How well do first-principles methods describe YAuSi (P63mc)?

### Lattice constant a
| source | value | notes |
|---|---|---|
| experiment | 4.288 Å | diffraction |
| PBEsol | 4.249 Å | calculated |
| r²SCAN | 4.254 Å | calculated |

### Volume
| source | value | notes |
|---|---|---|
| experiment | 20.03 Å³/atom | diffraction |
| r²SCAN | 20.65 Å³/atom | calculated |
| AM05 | 19.89 Å³/atom | calculated |
| PBEsol | 19.94 Å³/atom | calculated |
| HISS+SOC | 20.4 Å³/atom | calculated |
| OFR2 | 20.19 Å³/atom | calculated |
| BEEF-vdW | 20.75 Å³/atom | calculated |
| PBE | 20.75 Å³/atom | calculated |
| rSCAN | 20.58 Å³/atom | calculated |
| PET-OMAD-S (machine-learned potential) | 20.09 Å³/atom | calculated |
| HSE06 | 20.31 Å³/atom | calculated |
| MACE-MPA-0 (machine-learned potential) | 20.6 Å³/atom | calculated |
| HSEsol | 19.74 Å³/atom | calculated |

### Lattice constant c
| source | value | notes |
|---|---|---|
| experiment | 7.546 Å | diffraction |
| PBEsol | 7.628 Å | calculated |
| r²SCAN | 7.909 Å | calculated |